DFT results

| Formula | Symmetry | Functional | V/N [A^3/atom] | lab value |
|---|---|---|---|---|
| Ti2CuSb3 | P-4m2 | r2SCAN | 19.8 | volume = 22.18 Å³/atom (diffraction) |